Cd$_4$HgSeTe$_4$ (space group R3m) | PET-OMat-S (machine-learned potential) | lowest optical phonon at the zone centre (negative if imaginary) 18.87 cm⁻¹
MoC (space group P21/m) | PET-OMat-S (machine-learned potential) | highest zone-centre vibration of the computed cell 591.4 cm⁻¹
cinnabar (HgS) (space group P3221), +1.6% biaxial strain in the (11-20) plane, other dimensions held | r2SCAN+D3(BJ) (remark: without LO-TO splitting) | highest zone-center phonon frequency 346 cm⁻¹ [measured: unstrained HgS (cinnabar, P3121): highest zone-centre phonon = 347.6 cm⁻¹ (powder, Raman spectroscopy)]
AcCuSO6 (space group P312) | hybrid DFT (HSE06) | largest spin moment on one atom 1.045 μB
SrNiAuCd (space group R3m) | hybrid DFT (HSE06) | theoretical band gap 0.00 eV
Ta$_3$Mo$_5$ (space group P4/mmm) | r2SCAN+D3(BJ)+SOC | density of states within about 0.2 eV of the Fermi level 0.460 states/eV per atom
SrLiZn (space group P4/nmm), in the SrMgZn lattice | DFT (r2SCAN) (remark: without LO-TO splitting) | highest zone-center phonon frequency 281 cm⁻¹
chalcopyrite CuInS$_2$, -3% (100) biaxial strain | AM05 | energy relative to the unstrained cell 9.427 meV/atom | mean in-plane stress, positive in tension -2.412 GPa
BiP$_3$O$_4$F$_4$ (space group P1) | rVV10 | bulk modulus 22 GPa
InB$_3$Sb$_4$ (space group Cm) | DFT (PBEsol) | formation energy 0.46 eV per atom
Sr3Be3SbAs2H3 (space group R3) | DFT (r2SCAN) | mean electronic relative permittivity 8.032 | long-wavelength refractive index (mean over directions) 2.834
Ba$_2$Sr$_2$P$_2$O (space group I4/mmm) | DFT (PBEsol) | mean electron effective mass 0.19 electron masses
CdHg$_2$Se$_2$Te (space group Imm2) | hybrid DFT (HSE06) | theoretical smallest direct gap 0.264 eV
NaCuHgSnSSe$_3$ (space group P1) | hybrid DFT (HSE06) | hole mass (harmonic mean over directions) 0.391 m_e | energy of mixing from Na2HgSnSSe3 and Cu2HgSnSSe3 in the Cm structure 14.32 meV/atom
Y$_3$ScO (space group Pm-3m) | optB86b-vdW | formation energy -1.24 eV per atom
KHI2 (space group P63/mmc) | DFT (PBEsol) | mean electron effective mass 0.45 electron masses
hexagonal delafossite ScCuO$_2$, at 7.5 GPa | DFT (r2SCAN) | lowest optical phonon at the zone centre (negative if imaginary) 35.39 cm⁻¹ | mean lattice thermal conductivity at 300 K 20.82 W/(m K) | lattice thermal conductivity across the c axis at 300 K 19.62 W/(m K) | lattice thermal conductivity along the c axis at 300 K 23.20 W/(m K) | mean lattice thermal conductivity at 300 K with a single isotope of each element 21.18 W/(m K)
V$_2$CuAl (space group P4/mmm) | rMS-RPBEl | density of states within about 0.2 eV of the Fermi level 0.851 states/eV per atom | mean Fermi velocity 3.240 10⁵ m/s
TiRuAl$_2$ (space group F-43m), at 12 GPa | hybrid DFT (HSE06) | theoretical band gap 1.03 eV
Hf$_2$Ge (space group I4/mcm) | PET-MAD-S 1.6 (machine-learned potential) (remark: without LO-TO splitting) | highest zone-center phonon frequency 234 cm⁻¹
Cd$_3$HgS$_2$Te$_2$ (space group P3m1) | HSEsol | volume 29.2 Å³ per atom
Sr$_3$CdIn$_2$ (space group P4/mmm) | DFT-LDA (remark: doubtful: it includes the strain energy of another functional's geometry) | formation energy -0.41 eV per atom
CsNaK$_4$I$_6$ (space group C2/m) | PET-OMAD-S+D3(BJ) (machine-learned potential) | volume 39.9 Å³ per atom
Ta$_4$AlC$_2$As (space group P-6m2) | MACE-MPA-0 (machine-learned potential) | lowest optical phonon at the zone centre (negative if imaginary) 56.96 cm⁻¹